First-principles data

* Fe2O(PO4) [C2/c]: r2SCAN+U calculated band-gap energy 0.5 eV
* montroydite (mercuric oxide) [Pnma, No. 62]: r2SCAN+rVV10 ΔH_f -0.4 eV per atom; vs observed: formation enthalpy -21.7 kcal/mol (montroydite, red form)
* La3Pr2Au4 [P63/mcm]: r²SCAN ΔH_f -0.7 eV per atom
* CsYTe2 [P63/mmc, No. 194]: DD-r2SCANH with spin-orbit coupling bandgap difference (lowest direct − fundamental, DD-r2SCANH) 0.80 eV
* Sr3Bi2Mn2O9 [Imm2, No. 44]: r²SCAN ΔH_f -2.3 eV per atom
* FeWCl6 [Cm]: r2SCAN+U+rVV10 ΔH_f -1.0 eV per atom
* PBr5 [P63/mmc]: optB86b-vdW calculated density 3.80 g/cc, energy relative to competing phases 139 meV atom⁻¹; vs observed: PBr5 (orthorhombic, Pbcm): density 3.46 g/cm³ (293 K)
* Be9B40 [P1, No. 1], compare: elements: BEEF-vdW energy of formation ΔE_f at the BEEF-vdW level -0.047 eV per atom, standard deviation σ_BEEF of the formation energy E_f 0.036 eV per atom
* CaFeN2 [Pna21, No. 33]: r²SCAN magnetic moment 0.0 μ_B/atom
* Gd3NCl6 [C2/m, No. 12]: r2SCAN+rVV10 atomic volume 24 Å³/atom
* Sr2GaTaO6 [I4/m]: r2SCAN+rVV10 atomic volume 12 Å³/atom; vs observed: volume 12.27 Å³/atom (298 K, diffraction)
* LuHfTaO6 [C2/c, No. 15]: HSE ΔH_f -3.4 eV per atom